1. CuP2SbSe6 in C2: MACE-MPA-0+D3(BJ) (machine-learned potential) (remark: without LO-TO splitting) highest phonon wavenumber at q = 0 (without LO–TO splitting) 425 1/cm
2. zinc-blende CdTe in F-43m, +3.6% uniaxial strain along [001], other dimensions held: PET-OMat-S+D3(BJ) (machine-learned potential) (remark: without LO-TO splitting) highest phonon wavenumber at q = 0 (without LO–TO splitting) 134 1/cm; vs measured: unstrained CdTe (F-43m): highest zone-centre phonon 141 cm⁻¹ (Raman scattering)
3. CoAgAl2 in #123, -1% biaxial strain in the (001) plane: PET-OMat-S (machine-learned potential) (remark: without LO-TO splitting) highest phonon wavenumber at q = 0 (without LO–TO splitting) 322 1/cm
4. InBi in #129, -2.4% uniaxial strain along [001]: DFT-PBE (remark: without LO-TO splitting) highest phonon wavenumber at q = 0 (without LO–TO splitting) 114 1/cm